Formula & Symmetry & System & Method & Remark & Result & measured \\
\hline
MgNbCo2 & P4/mmm & on the lattice of MgNbPt2 & r2SCAN & - & density of states within about 0.2 eV of the Fermi level 0.855 states/eV per atom & - \\
ZnO (zinc oxide) & I4/m, No. 87 & - & GLLB-SC & - & computed smallest direct gap 2.987 eV & ZnO (wurtzite, P63mc): band gap = 3.2 eV \\
Hf1 N4 V2 W1 & Pmm2, No. 25 & with the lattice vectors of HfNb2WN4 & HSE06 & - & density of states within about 0.2 eV of the Fermi level 0.160 states/eV per atom & - \\
LuGaO3 & R32 & - & HSE06+BSE & - & refractive index at 589 nm with excitons 2.107 & - \\
Au1 Cu1 Ge2 Sr1 & I-4m2, No. 119 & (001)-plane biaxial strain: +2.25% & r2SCAN & without LO-TO splitting & top optical phonon 205 cm⁻¹ & - \\
Sc2InO & R-3m & - & r2SCAN+D3(BJ)-ATM & - & resistivity times mean free path, ρλ (in the basal plane) 14.42 10⁻¹⁶ Ω m²; resistivity times mean free path, ρλ (along c) 64.90 10⁻¹⁶ Ω m² & - \\
La1 N1 Rh2 Si2 & I4/mmm, No. 139 & - & PBEsol & - & lowest optical phonon at the zone centre (negative if imaginary) 107.1 cm⁻¹ & - \\
Ni2In-type MnCoGe & - & (10-10)-plane biaxial strain: +1.6% & PET-OMat-S (machine-learned potential) & without LO-TO splitting & top optical phonon 284 cm⁻¹ & - \\
IrCoZnGa & F-43m & - & MACE-MPA-0 (machine-learned potential) & - & longitudinal speed of sound in a polycrystal 4.814 km/s; transverse speed of sound in a polycrystal 2.364 km/s; elastic Debye temperature 334.4 K & - \\
Se4 Sn5 Te1 & R-3m, No. 166 & with the lattice vectors of Pb5Se4Te & r2SCAN & - & lowest optical phonon at the zone centre (negative if imaginary) -81.16 cm⁻¹ & - \\
Mo1 S1 Se3 Ti1 & P3m1, No. 156 & - & LDA & - & bulk modulus 52 GPa & - \\
Be1 Mn3 O6 & R3, No. 146 & - & r2SCAN & - & lowest optical phonon at the zone centre (negative if imaginary) 200.8 cm⁻¹ & - \\
Ag1 C2 Rb1 & P4/mmm, No. 123 & - & PBEsol & - & energy of formation 0.43 eV per atom & - \\
Ga1 S4 Sc1 Sr1 & P4/nbm, No. 125 & - & MACE-MPA-0 (machine-learned potential) & - & energy of formation -1.42 eV per atom & - \\
Bi1 Cs1 F6 Tl2 & R3, No. 146 & - & LDA & doubtful: it includes the strain energy of another functional's geometry & energy of formation -2.28 eV per atom & - \\
rock-salt ScSe & Fm-3m & +1% biaxial strain in the (001) plane & r2SCAN & - & lowest optical phonon at the zone centre (negative if imaginary) 222.2 cm⁻¹ & - \\
Cs4Li4PoTe3 & I4mm & - & r2SCAN+rVV10 & - & energy of formation -1.23 eV per atom & - \\
pyrochlore scandium disilicate & Fd-3m, No. 227 & at p = 4 GPa & DD-r2SCANH & - & computed band gap 6.81 eV & - \\
C4 Nb1 V4 & I4/m, No. 87 & - & r2SCAN & - & energy of formation -0.64 eV per atom & - \\
S4 Si1 Sr2 & P2_1/m, No. 11 & - & MVS & - & computed smallest direct gap 3.794 eV & band gap = 4.35 eV (monoclinic P21/m, powder, diffuse reflectance) \\
Pd1 Pt2 Sc2 Zr1 & C2/c, No. 15 & (001)-plane biaxial strain: +2% & r2SCAN & - & longest distance from Zr to its first shell of neighbours 2.823 Å; strain normal to the (001) plane -1.577 % & - \\
Ge1 Si3 & P-4m2, No. 115 & - & GFN1-xTB (tight binding) & - & volume 22.6 Å³ per atom & - \\
Cu4 In1 Mn1 & F-43m, No. 216 & +3% [110] uniaxial strain & WC & - & density of states within about 0.2 eV of the Fermi level 0.314 states/eV per atom; spin polarisation near the Fermi level 32.51 %; largest spin moment on one atom 3.991 μB & unstrained Cu4 In1 Mn1 (P63mc): ordered moment = 4.5 μB (for Mn, at 22 K, by neutron diffraction) \\
Al1 C1 Nb1 & P4/nmm, No. 129 & - & PET-MAD-S 1.6 (machine-learned potential) & - & energy of formation -0.36 eV per atom & - \\
zinc-blende SiGe & F-43m & -1% biaxial strain in the (110) plane & r2SCAN & - & energy relative to the unstrained cell 2.868 meV/atom; mean in-plane stress, positive in tension -2.061 GPa & - \\
Bi2 Ca1 Cd1 Cs2 & P-4m2, No. 115 & - & PBEsol & doubtful: the gap is so narrow that the bands may be inverted & mean electron mass 0.07 electron masses & - \\
Ga1 Mn1 Rh2 & Fm-3m, No. 225 & - & r2SCAN & - & net moment 1.09 μB per atom & - \\
Ac1 O6 Sc1 Se1 & P312, No. 149 & - & SevenNet-0+D3(BJ) (machine-learned potential) & - & volume 14.0 Å³ per atom & - \\
Cu2 Ir2 Ni1 & R-3m, No. 166 & - & r2SCAN & - & density of states within about 0.2 eV of the Fermi level 0.841 states/eV per atom; spin polarisation near the Fermi level -19.84 %; largest spin moment on one atom 0.547 μB & - \\
Pb4 S1 Te3 & C2/m, No. 12 & under uniaxial strain of +1.5% in the [010] direction, other dimensions fixed & HSE06 & - & computed band gap 1.12 eV & - \\
Al1 Ba1 Ga2 Mg1 & I-4m2, No. 119 & - & HSE06 & - & density of states within about 0.2 eV of the Fermi level 0.290 states/eV per atom; shear modulus (Hill average) 38.32 GPa; Young's modulus (Hill average) 90.91 GPa; elastic constant C11 88.98 GPa; elastic constant C12 28.25 GPa; elastic constant C13 29.53 GPa & - \\
B3 In2 P2 Sb3 & Imm2, No. 44 & with the lattice vectors of In2B3As2Sb3 & PBEsol & - & density of states within about 0.2 eV of the Fermi level 0.204 states/eV per atom & - \\